formula & symmetry & system & experiment & method & remark & result \\
\hline
MgLaNi2Ga2 & P-3m1 & - & - & PBEsol+DMFT & - & largest long-lived d-shell local moment in the paramagnetic state 0.056 Bohr magnetons; largest instantaneous d-shell moment m$_{inst}$ 0.967 Bohr magnetons; mass enhancement m*/m 1.146 \\
CdGa4Sb4Se & R3m & - & - & r²SCAN & - & calculated E$_{gap}$ 0.37 eV \\
intermetallic MnCo$_2$Pd$_9$ & P4/mmm, no. 123 & - & - & r²SCAN & - & density of states within about 0.4 eV of the Fermi energy 0.790 states/eV per atom; spin polarization near the Fermi level -39.37 %; polycrystalline shear modulus in the Voigt-Reuss-Hill approximation 61.81 GPa; VRH Young's modulus 165.6 GPa; elastic stiffness constant C$_{11}$ 218.1 GPa; elastic stiffness constant C$_{12}$ 153.2 GPa \\
Eu4Sb2O & I4/mmm & +2.4% biaxial strain in the (001) plane, other dimensions held & - & PBEsol & - & net magnetic moment μ 4.00 μB per atom \\
La10Ag8ZnCu & I4/mmm & - & - & SevenNet-0 (machine-learned potential) & - & enthalpy of formation -0.26 eV per atom \\
Ag2HgSiSTe3 & Cm & - & - & r²SCAN & - & a-axis lattice constant 9.060 Å; b 8.688 Å; c 7.403 Å; mass density 6.075 g/cm^3; average nearest-neighbour interatomic distance 2.461 Å; lattice angle β of the conventional cell 126.3 deg \\
SrPbHgO2Cl2 & Cm & on the lattice of BaPbHgO2Cl2 & - & rSCAN & - & calculated E$_{gap}$ 3.21 eV \\
Mg$_6$Te$_5$Se & C2/m, no. 12 & - & - & r²SCAN & - & a-axis lattice constant 7.197 Å; b 12.47 Å; c 7.190 Å; mass density 4.711 g/cm^3; average nearest-neighbour interatomic distance 2.866 Å; lattice angle β of the conventional cell 109.5 deg \\
C$_2$H$_4$O$_2$SSe & Pc, no. 7 & - & - & MACE-MPA-0+D3(BJ) (machine-learned potential) & - & enthalpy of formation -0.43 eV per atom \\
SrTlO6I & P312 & -3% uniaxial strain along [1-100] & - & r²SCAN & - & volume 15.2 Å³/atom \\
L10 PtFe & P4/mmm & - & formation enthalpy -45.9 kJ/mol (give or take 0.02) & r²SCAN & not the ground state & enthalpy of formation -0.31 eV per atom \\
indium aluminum antimonide (In$_2$AlSb$_3$) & Cm, no. 8 & - & - & PBEsol & doubtful: the gap is so narrow that the bands may be inverted & effective mass of electrons 0.02 mₑ \\
ordered Cs$_{1.5}$Li$_{1.5}$As & R$\bar{3}$m, no. 166 & - & - & r²SCAN & - & calculated lowest direct bandgap 1.916 eV \\
La$_2$SeO$_5$ & Aem2, no. 39 & - & - & rVV10 & doubtful & orientationally averaged effective hole mass (harmonic average) 5.691 mₑ \\
Ca2LaInCu2Se6 & Pm & - & - & SevenNet-l3i5 (machine-learned potential) & - & volume 25.1 Å³/atom \\
Ga2Al4P5As & Cm & +3% biaxial strain in the (001) plane & - & PBEsol & - & effective mass of electrons 0.38 mₑ \\
Mn$_2$Pb$_3$Se$_3$Te$_2$ & R$\bar{3}$m, no. 166 & - & - & PBEsol & - & volume 26.2 Å³/atom \\
intermetallic ScZr$_2$Rh$_4$Zn & R$\bar{3}$m, no. 166 & - & - & rSCAN & - & density of states within about 0.2 eV of the Fermi energy 0.595 states/eV per atom \\
copper zinc sulfide (CuZnS$_2$) & P3m1, no. 156 & - & - & r²SCAN & - & enthalpy of formation -0.59 eV per atom \\
C5H11NO5 & Cc & - & - & r2SCAN+D3(BJ)-ATM & - & calculated lowest direct bandgap 5.690 eV \\
ordered Cd$_{0.6}$Zn$_{0.4}$S$_{0.2}$Se$_{0.8}$ & R3m, no. 160 & - & - & MACE-MPA-0 (machine-learned potential) & - & enthalpy of formation -0.66 eV per atom \\
intermetallic NbNi$_2$Al & P4/mmm, no. 123 & - & - & PET-OMat-S (machine-learned potential) & - & volume 13.2 Å³/atom \\
intermetallic Ag$_5$Cu$_3$ & P2/m, no. 10 & +1.6% biaxial strain in the (001) plane & - & PBEsol & - & volume 14.9 Å³/atom \\
sodium holmium oxide (NaHoO$_2$) & C2/m, no. 12 & P2/m order with 50% unlike pairs & - & PBEsol & - & net magnetic moment μ 1.00 μB per atom \\